Computed values

| Compound | Space group | System | Functional | Remark | Result | experiment |
|---|---|---|---|---|---|---|
| HgNa2Te | Fm-3m | - | PBEsol | - | bulk modulus K 24 GPa | - |
| Co2Mo | Immm | +1% isotropic strain within the (001) plane | PBEsol+DMFT | - | max. long-lived d moment (PM state) 0.418 μ_B; max. instantaneous d moment 1.773 μ_B; QP mass enhancement 1.693 | - |
| LaNi2Ge2 | I4/mmm | - | HSE06 | - | N(E) within ~0.2 eV of E_F 0.520 states/eV per atom | - |
| rhombohedral GaLaO3 | - | +2.4% strain applied along the [1-100] axis | HSE06 | - | theoretical E_g 5.30 eV | unstrained GaLaO3 (Pnma): band gap 4.4 eV |
| NbTa2AsSb2 | Amm2 | - | TM | - | enthalpy of formation -0.31 eV atom⁻¹ | - |
| AuPtNb2 | P4/mmm | - | PBEsol | - | volume 16.3 Å³ per atom | - |
| ZnAgCd2Ba | I4mm | - | r2SCAN | - | density 6.950 g cm⁻³; average nearest-neighbor distance 2.901 Å; unit cell dimension a 4.605 Å; unit-cell parameter c 12.07 Å; average distance from the Cd site to its 4 nearest neighbors 2.844 Å | - |
| Al2SSe2 | Cc | - | PBEsol | - | static k value 9.5 | - |
| V2MoO8 | Cmm2 | +2% uniaxial strain along [100], other dimensions held | DD-r²SCANH | - | theoretical lowest direct bandgap 3.033 eV | - |
| V2MnIr3 | P4/mmm | - | HSE06 | doubtful | volume 14.1 Å³ per atom | - |
| AuPt5 | P4/mmm | +1.2% isotropic strain within the (001) plane | r²SCAN+SOC | - | volume 15.7 Å³ per atom | - |
| Hg3Cd3S4Se2 | P3m1 | - | N12-SX | - | volume 26.8 Å³ per atom | - |